DFT results

| crystal | space group | case | functional | remark | result | experiment |
|---|---|---|---|---|---|---|
| CsF5Mn | Pmc21 | - | PBE+U | - | maximum local spin moment 2.960 Bohr magnetons | - |
| Hf3S8V | P-3m1 | -2% equibiaxial strain in (0001) | HSE03 | - | maximum local spin moment 1.225 Bohr magnetons | - |
| Al4Gd6Pt13 | Im-3m | - | PBE+U | - | maximum local spin moment 6.910 Bohr magnetons | - |
| FeMnO6P2 | Cm | in the MnFeAs2O6 lattice | PBEsol+U | - | maximum local spin moment 4.326 Bohr magnetons | - |
| NiBr2 | - | sheet, on the lattice of NiCl2 | DFT (PBE) | - | maximum local spin moment 1.393 Bohr magnetons | - |
| MnPtTe2 | Pmma | - | HSE06 hybrid DFT | - | maximum local spin moment 4.031 Bohr magnetons | - |
| Cl3CsTi | P63/mmc | - | vdW-DF-cx | doubtful: the k-mesh, or the interpolation on it, may be too coarse | maximum local spin moment 0.982 Bohr magnetons | - |
| corundum V2O3 | R-3c | at 2 GPa | DFT (PBEsol) | - | maximum local spin moment 1.008 Bohr magnetons | V2O3 (R-3c) at ambient pressure: ordered moment 1.2 μB (for V) |
| NbNi5O8 | C2/m | - | PBE+U | - | maximum local spin moment 1.810 Bohr magnetons | - |
| A-site-ordered perovskite Cu3GdMn4O12 | - | - | PBE+U | - | maximum local spin moment 6.840 Bohr magnetons | - |
| Fe2In2K2O7 | P-31m | - | PBE+U | - | maximum local spin moment 4.180 Bohr magnetons | - |
| NaLiFe2F6 | Amm2 | +1% uniaxial strain along [001] | DFT (PBEsol) | - | maximum local spin moment 3.417 Bohr magnetons; strain-induced change in total energy 0.273 meV/atom; stress along the uniaxial loading direction (positive for tension) 0.817 GPa | - |
| KMn4NaO9 | C2/m | - | PBE+U | - | maximum local spin moment 3.300 Bohr magnetons | - |
| Ag2CrF6Li | P21/c | - | r2SCAN meta-GGA | - | maximum local spin moment 2.870 Bohr magnetons | - |
| Na6O8VW | P2 | - | DFT (PBEsol) | - | maximum local spin moment 0.667 Bohr magnetons | - |
| CaCo2O8Si2 | P1 | - | r2SCAN meta-GGA | - | maximum local spin moment 3.020 Bohr magnetons | - |
| pyrochlore Mn2O7Y2 | - | ferromagnetic | TPSS | - | maximum local spin moment 2.535 Bohr magnetons | - |
| VSnS4 | P3m1 | +1% biaxial strain in the (0001) plane | DFT-LDA | - | maximum local spin moment 1.019 Bohr magnetons | - |
| Bi2Cs2O7V2 | Imm2 | - | r2SCAN meta-GGA | - | maximum local spin moment 1.790 Bohr magnetons | - |
| CeB6 | Pm-3m | - | r2SCAN meta-GGA | - | maximum local spin moment 0.747 Bohr magnetons | ordered moment 0.7 μB (CaB6 type, for Ce, 1.3 K) |
| NaYV2O6 | Pmn21 | - | PBE+U | - | maximum local spin moment 0.980 Bohr magnetons | - |
| orthorhombic GdO3Sc | - | uniaxially strained by +3% along [100] | WC | - | maximum local spin moment 6.907 Bohr magnetons | - |
| MgEu2Ga2 | P4/mbm | - | PBE+U | - | maximum local spin moment 6.810 Bohr magnetons | - |
| CaH6LiTi | F-43m | - | WC | - | maximum local spin moment 0.493 Bohr magnetons | - |
| CoF4Ni | Cmmm | - | optB88-vdW | - | maximum local spin moment 2.583 Bohr magnetons | - |
| Cr2Fe2Ge2Lu | Pnnm | - | DFT (PBE) | - | maximum local spin moment 0.960 Bohr magnetons | - |
| CrFeO3 | R-3 | - | RPBE | - | maximum local spin moment 3.869 Bohr magnetons | - |
| Rb4CoGe2O7 | P-1 | - | PBE+U | - | maximum local spin moment 2.670 Bohr magnetons | - |
| BaCoOS | Cmcm | +2% biaxial strain parallel to (100), zero out-of-plane strain | PBEsol+U | - | maximum local spin moment 2.624 Bohr magnetons | unstrained BaCoOS (orthorhombic, BaZnSO type, Cmcm): ordered moment 2.75 μB (for Co, neutron powder diffraction) |
| R-phase BiFeO3 | - | - | DFT-LDA | - | maximum local spin moment 3.860 Bohr magnetons | ordered moment 3.7 μB (perovskite, for Fe, neutron diffraction) |
| cubic perovskite O3SrV | - | ferromagnetic | SCAN | doubtful | maximum local spin moment 0.969 Bohr magnetons | - |
| GdMn3Pb2 | P6/mmm | - | PBE+U | - | maximum local spin moment 7.160 Bohr magnetons | - |